Computed values

[r²SCAN] Heusler Ru2TiSn [Fm-3m], at the lattice parameters of Ru2FeSn: polycrystalline longitudinal sound velocity = 6.561 km/s, polycrystalline shear wave velocity = 3.599 km/s, θD from elastic constants = 486.6 K
[PET-OMAD-S (machine-learned potential)] CuW2O6 [Fm-3m]: polycrystalline longitudinal sound velocity = 6.794 km/s, polycrystalline shear wave velocity = 3.443 km/s, θD from elastic constants = 495.0 K
[PET-MAD-S 1.6 (machine-learned potential)] L12 TaRh3: polycrystalline longitudinal sound velocity = 5.538 km/s, polycrystalline shear wave velocity = 3.195 km/s, θD from elastic constants = 433.4 K
[PET-OMat-S (machine-learned potential)] Mo3Ni [Pm-3m], at the lattice parameters of Fe3Ni: polycrystalline longitudinal sound velocity = 8.518 km/s, polycrystalline shear wave velocity = 3.819 km/s, θD from elastic constants = 586.7 K
[MACE-MPA-0 (machine-learned potential)] cesium tin(IV) iodide double perovskite: polycrystalline longitudinal sound velocity = 1.758 km/s, polycrystalline shear wave velocity = 0.871 km/s, θD from elastic constants = 80.02 K
[MACE-MPA-0 (machine-learned potential)] Li6MgCl8 Suzuki phase: polycrystalline longitudinal sound velocity = 5.201 km/s, polycrystalline shear wave velocity = 2.971 km/s, θD from elastic constants = 370.5 K
[rSCAN] inverse perovskite Ba3PbO (remark: doubtful): polycrystalline longitudinal sound velocity = 3.401 km/s, polycrystalline shear wave velocity = 2.031 km/s, θD from elastic constants = 207.7 K
[SevenNet-0 (machine-learned potential)] IrAg3N [Pm-3m]: polycrystalline longitudinal sound velocity = 3.826 km/s, polycrystalline shear wave velocity = 1.437 km/s, θD from elastic constants = 194.8 K
[MACE-MPA-0 (machine-learned potential)] ErAuAl [F-43m]: polycrystalline longitudinal sound velocity = 3.210 km/s, polycrystalline shear wave velocity = 1.451 km/s, θD from elastic constants = 169.3 K
[PET-OMat-S (machine-learned potential)] cubic BaCrO3 (remark: not the ground state): polycrystalline longitudinal sound velocity = 5.996 km/s, polycrystalline shear wave velocity = 3.198 km/s, θD from elastic constants = 456.7 K
[GGA-PBE] rock-salt cadmium oxide: polycrystalline longitudinal sound velocity = 4.878 km/s, polycrystalline shear wave velocity = 2.366 km/s, θD from elastic constants = 331.2 K [expt.: Debye temperature = 255 K (NaCl structure, diffraction, divalent-ion scattering factors, X-ray Debye-Waller factors)]
[PET-MAD-S 1.6 (machine-learned potential)] L12 PdCu3: polycrystalline longitudinal sound velocity = 4.586 km/s, polycrystalline shear wave velocity = 2.337 km/s, θD from elastic constants = 337.2 K [expt.: PdCu3 (Fm-3m): Debye temperature = 323 K (calorimetric, disordered)]
[CHGNet 0.3.0 (machine-learned potential)] MnTe (manganese telluride) [Fm-3m]: polycrystalline longitudinal sound velocity = 2.913 km/s, polycrystalline shear wave velocity = 1.621 km/s, θD from elastic constants = 187.0 K [expt.: MnTe (P63/mmc): Debye temperature = 166 K (calorimetric, from heat capacity at 80 to 100 K); MnTe (hexagonal, P63/mmc): longitudinal speed of sound = 3.32 km/s (306 K, in 40 kOe magnetic field), transverse speed of sound = 1.83 km/s (81 K, in 40 kOe magnetic field)]
[non-SCC DFTB (tight binding)] C (carbon) [P4_32_12]: polycrystalline longitudinal sound velocity = 16.80 km/s, polycrystalline shear wave velocity = 11.36 km/s, θD from elastic constants = 2063 K [expt.: C (diamond, Fd-3m): longitudinal speed of sound = 18000 m/s (average value), transverse speed of sound = 12300 m/s, Debye temperature = 1860 K (approximate value)]
[GGA-PBE] SrGa3 [Pm-3m]: polycrystalline longitudinal sound velocity = 3.720 km/s, polycrystalline shear wave velocity = 2.240 km/s, θD from elastic constants = 258.3 K
[PET-MAD-S 1.6 (machine-learned potential)] AlRe3 [Fm-3m]: polycrystalline longitudinal sound velocity = 4.657 km/s, polycrystalline shear wave velocity = 1.893 km/s, θD from elastic constants = 262.1 K
[MACE-MPA-0 (machine-learned potential)] Cs2MoNaF6 [Fm-3m]: polycrystalline longitudinal sound velocity = 3.831 km/s, polycrystalline shear wave velocity = 2.138 km/s, θD from elastic constants = 266.9 K
[GGA-PBE] PdS (palladium sulfide) [Fm-3m]: polycrystalline longitudinal sound velocity = 4.850 km/s, polycrystalline shear wave velocity = 2.118 km/s, θD from elastic constants = 281.9 K
[PET-OMat-S+D3(BJ) (machine-learned potential)] zinc-blende aluminum phosphide [F-43m], at the lattice parameters of GaP: polycrystalline longitudinal sound velocity = 8.005 km/s, polycrystalline shear wave velocity = 4.463 km/s, θD from elastic constants = 543.4 K [expt.: unstrained AlP (F-43m): Debye temperature = 687 K (300 K)]
[EAM (force field)] MoNi2Al [Fm-3m]: polycrystalline longitudinal sound velocity = 5.014 km/s, polycrystalline shear wave velocity = 2.395 km/s, θD from elastic constants = 334.3 K
[CHGNet 0.3.0 (machine-learned potential)] B2 YAu: polycrystalline longitudinal sound velocity = 2.939 km/s, polycrystalline shear wave velocity = 0.868 km/s, θD from elastic constants = 102.7 K
[optB88-vdW] TaP (tantalum phosphide) [Fm-3m]: polycrystalline longitudinal sound velocity = 5.182 km/s, polycrystalline shear wave velocity = 2.757 km/s, θD from elastic constants = 361.9 K
[GGA-PBEsol] AgCo [P-6m2]: polycrystalline longitudinal sound velocity = 4.768 km/s, polycrystalline shear wave velocity = 2.319 km/s, θD from elastic constants = 323.7 K
[rigid-ion Morse (force field)] rock-salt magnesium oxide: polycrystalline longitudinal sound velocity = 9.293 km/s, polycrystalline shear wave velocity = 5.363 km/s, θD from elastic constants = 836.1 K [expt.: longitudinal speed of sound = 9.661 km/s (periclase, polycrystal, 298 K, ultrasonic interferometry), transverse speed of sound = 6.014 km/s (rock salt, 300 K, Hill average of single-crystal constants, ultrasonic pulse), Debye temperature = 946 K (calorimetric, low-temperature limit)]
[MACE-MPA-0 (machine-learned potential)] LiAlPtSn [F-43m]: polycrystalline longitudinal sound velocity = 3.381 km/s, polycrystalline shear wave velocity = 1.018 km/s, θD from elastic constants = 135.5 K
[PET-OMAD-S (machine-learned potential)] CoAl (cobalt aluminide) [P2_13]: polycrystalline longitudinal sound velocity = 6.726 km/s, polycrystalline shear wave velocity = 3.560 km/s, θD from elastic constants = 521.7 K [expt.: CoAl (Pm-3m): Debye temperature = 630 K (calorimetric, adiabatic low-temperature calorimetry)]
[LDA] Zn4TeO7 [F-43m]: polycrystalline longitudinal sound velocity = 6.063 km/s, polycrystalline shear wave velocity = 2.509 km/s, θD from elastic constants = 361.5 K
[SevenNet-l3i5 (machine-learned potential)] epsilon-iron monosilicide: polycrystalline longitudinal sound velocity = 6.641 km/s, polycrystalline shear wave velocity = 3.297 km/s, θD from elastic constants = 495.1 K [expt.: Debye temperature = 680 K (single crystal, from elastic constants, from measured low-temperature elastic constants)]
[SevenNet-0 (machine-learned potential)] NbTaCo4 [F-43m]: polycrystalline longitudinal sound velocity = 5.042 km/s, polycrystalline shear wave velocity = 2.230 km/s, θD from elastic constants = 320.7 K
[MACE-MPA-0 (machine-learned potential)] Sr2TiSnO6 [Fm-3m]: polycrystalline longitudinal sound velocity = 7.031 km/s, polycrystalline shear wave velocity = 4.063 km/s, θD from elastic constants = 571.1 K
[GFN1-xTB (tight binding)] SnSi4Ge5 [Cm]: polycrystalline longitudinal sound velocity = 5.446 km/s, polycrystalline shear wave velocity = 2.940 km/s, θD from elastic constants = 339.1 K
[MACE-MPA-0 (machine-learned potential)] LiPt3 [Pm-3m]: polycrystalline longitudinal sound velocity = 4.019 km/s, polycrystalline shear wave velocity = 2.136 km/s, θD from elastic constants = 292.1 K